## strontium yttrium oxide (SrY<sub>2</sub>O<sub>4</sub>) [Pnma]
HSE results
calculated band gap: 5.34 eV
measured: band gap = 6.1 eV (vacuum-ultraviolet reflectance)

## ruthenium aluminide (RuAl) [P4mm], using the AgAl cell parameters
GGA-PBEsol results
calculated band gap: 0.00 eV
measured: unstrained RuAl (Pm-3m): band gap = 0 eV (metallic, no gap)

## Al1 Au1 F6 [R-3], using the CuAlF<sub>6</sub> cell parameters
PBEsol+SOC results
remark: doubtful: a missing or small moment may come from starting with too little spin, or none
calculated band gap: 0.00 eV

## barium hexafluorotitanate (BaTiF<sub>6</sub>) [R-3m]
HSE results
calculated band gap: 6.69 eV

## H1 Rb1 Sn1 [P2<sub>1</sub>/m]
HSE results
calculated band gap: 0.96 eV

## CdAu5Ag2 [Immm]
DFT-LDA results
calculated band gap: 0.00 eV

## Ge2 Ru3 [P-3m1]
HSE results
calculated band gap: 0.00 eV

## Cu2 La1 Pt1 [R3m]
GGA-PBEsol results
calculated band gap: 0.00 eV

## rock-salt magnesium selenide [Fm-3m], shear strain of +3.6% between the [110] and [001] directions
evGW@r²SCAN results
calculated band gap: 3.24 eV
measured: unstrained MgSe (zincblende, F-43m): band gap = 4.0 eV

## Al3 In1 P3 Sb1 [Amm2], using the GaAl<sub>3</sub>P<sub>3</sub>Sb cell parameters
vdW-DF-cx results
calculated band gap: 0.00 eV

## Br1 H1 Te1 Zr1 [R3m], using the ZrTeHI cell parameters
HSE06+D3 results
calculated band gap: 2.19 eV

## Mo1 Se3 Te1 W1 [Pm]
r²SCAN+SOC results
calculated band gap: 0.91 eV

## KLi2Bi [Pmmn]
HSE results
calculated band gap: 0.77 eV

## Ba1 F1 Na1 S1 [P4/nmm], +3.6% [001] uniaxial strain
DFT-LDA results
calculated band gap: 2.92 eV

## C1 N3 Ti4 [Pmmm], using the Zr<sub>4</sub>CN<sub>3</sub> cell parameters
HISS results
calculated band gap: 0.00 eV

## C1 Cl1 N1 [Pmmn], under 1.5 GPa pressure
SCAN results
calculated band gap: 5.97 eV

## Tl2GeCl5Br [I4mm]
HSE results
calculated band gap: 2.95 eV

## Ag1 Cu1 V2 [P4mm]
r²SCAN results
calculated band gap: 0.00 eV

## Ba1 S1 Se3 Sr5 Te2 [Cm], -2.4% [100] uniaxial strain, lateral dimensions fixed
GGA-PBEsol results
calculated band gap: 1.58 eV

## In1 La1 Mg1 Sr1 [F-43m]
optB86b-vdW results
calculated band gap: 0.00 eV

## O1 Sc3 Zr1 [Pm-3m], using the Y<sub>3</sub>ZrO cell parameters
HSE results
calculated band gap: 0.00 eV

## ZnS [P3m1]
LC-ωPBE results
calculated band gap: 8.38 eV
measured: ZnS (phase not stated): band gap = 3.54 eV (298 K)

## Se7 Sn3 Te1 Zr1 [Pm]
r²SCAN+rVV10 results
calculated band gap: 0.17 eV

## VTa2NbC4 [Cmmm]
HSE12s results
calculated band gap: 0.00 eV

## Ca2 Co3 Pt1 [R-3m]
r²SCAN+SOC results
calculated band gap: 0.00 eV

## Al5 Nb1 Ru1 Ti1 [P4/mmm]
HISS results
calculated band gap: 0.00 eV

## ThNCl [R-3m]
SCAN+rVV10 results
calculated band gap: 2.32 eV
measured: ThNCl (P4/nmm): band gap = 3.79 eV (UV-vis diffuse reflectance)

## IrPt2 [C2/m]
HSE results
calculated band gap: 0.00 eV

## Mg2 Pb1 Sc1 [P4/mmm], using the Mg<sub>2</sub>ScSn cell parameters
r²SCAN results
calculated band gap: 0.00 eV

## Be1 Ge1 N2 [I-42d], +1.6% (100) biaxial strain
HSE results
calculated band gap: 4.21 eV
measured: unstrained Be1 Ge1 N2 (Pmc21): band gap = 4.9 eV (powder, diffuse reflectance)

## As1 B2 P1 [I-42d], -1.5% [110] uniaxial strain
PBEsol+D3 results
calculated band gap: 0.96 eV

## rock-salt sodium bromide [Fm-3m], shear strain of +1.12% between the [110] and [001] directions
r²SCANh results
calculated band gap: 5.66 eV
measured: unstrained NaBr (Fm-3m): optical gap = 6.7 eV (lowest absorption peak)